According to HSE06@PBE, cubic LiBaLaTeO6 [F-43m] (at p = 8 GPa) has a calculated band gap of 5.8 eV. According to LDA, orthorhombic SrAl2HfO6 [Imm2] ((100) in-plane biaxial strain of +3%) has a calculated band gap of 4.0 eV. At the r2SCAN level, monoclinic SnCO4 [C2] shows a calculated band gap of 2.7 eV. Measurements on LiNbO3 (R3c) find a band gap of 3.95 eV (optical absorption). At the SCAN level, monoclinic LN [C2/m] shows a calculated band gap of 4.1 eV. At the PBE+D3(BJ) level, monoclinic HgAl5 [P2/m] shows a calculated band gap of 0.0 eV. At the HSE06@PBE level, MgCdZn2O4 [P3m1] (at 4 GPa) shows a calculated band gap of 2.1 eV. At the r2SCAN level, sinoite (disilicon dinitride oxide) shows a calculated band gap of 5.4 eV. Experiment gives BaSnS2 (P21/c) a band gap of 2.4 eV (monoclinic). According to LDA, BaSnS2 [P21/c] has a calculated band gap of 1.6 eV. According to r2SCAN, tetragonal BaCoCO2 [P4/mmm] has a calculated band gap of 0.0 eV. According to revTPSS, trigonal ordered W0.5Mo0.5Se1.5Te0.5 [P3m1] (under uniaxial strain of -4.5% in the [1-100] direction) has a calculated band gap of 0.5 eV. Experiment gives Ag (Fm-3m) at ambient pressure a band gap of 0 eV (a metal, no gap). At the LDA level, elemental silver (at p = 6 GPa) shows a calculated band gap of 0.0 eV. According to PBE0@PBE, orthorhombic ordered Sn0.75Si0.25O2 [Pmmm] (0% unlike-species pairs, Pmmm ordering) has a calculated band gap of 3.3 eV. Experiment gives SnSSe (alloy, P-3m1) a band gap of 1.59 eV (nanostructure, diffuse reflectance). According to PBE+D3(BJ), trigonal SnSSe [P3m1] has a calculated band gap of 0.0 eV. Measurements on unstrained LiBr (NaCl structure, Fm-3m) find a band gap of 7.6 eV. At the PW91 level, LiBr [P63/mmc] (-2% biaxial strain in the (10-10) plane) shows a calculated band gap of 5.0 eV. At the PBE+D3(BJ) level, Sc3SbSe3Te3 [Pm] shows a calculated band gap of 0.7 eV. At the PBE level, monoclinic Ta2NbC3 [C2/m] (under uniaxial strain of +1.6% in the [001] direction) shows a calculated band gap of 0.0 eV.